Calculations on the tantalum titanium nitride TaTiN2 [Imm2] with vdW-DF-cx yield an average volume per atom of 10.2 Å^3/atom.
With PET-OMat-S (machine-learned potential), we obtain for the indium manganese titanium telluride In2MnTiTe4 [I-42m] an average volume per atom of 31.7 Å^3/atom.
With DFT (LDA), we obtain for the Ti-Ta-Al compound TiTaAl6 [P4/mmm] (+1% biaxial strain in the (001) plane) an average volume per atom of 15.5 Å^3/atom.
With SevenNet-l3i5 (machine-learned potential), we obtain for the Mg-Mn-Co-Ag compound MgMnCo2Ag2 [P2_1/m] (-0.75% uniaxial strain along [001]) an average volume per atom of 14.5 Å^3/atom.
With PET-OMAD-S (machine-learned potential), we obtain for the tin oxide SnO2 [P6_222] (at 4 GPa) an average volume per atom of 20.2 Å^3/atom. In experiments on SnO2 (P42/mnm) at ambient pressure, the volume is 11.92 Å³/atom (diffraction).
With DFT-PBE, we obtain for ordered V3Al0.5In0.5 [Pm-3] an average volume per atom of 14.7 Å^3/atom.
Calculations on CuGaSeTe [I2_12_12_1] with DFT (LDA) yield an average volume per atom of 23.3 Å^3/atom.
With DFT-PBE, we obtain for WZ AlAs (-3% biaxial strain in the (0001) plane) an average volume per atom of 22.5 Å^3/atom. In the lab, unstrained AlAs (F-43m) shows a volume of 22.67 Å³/atom (diffraction).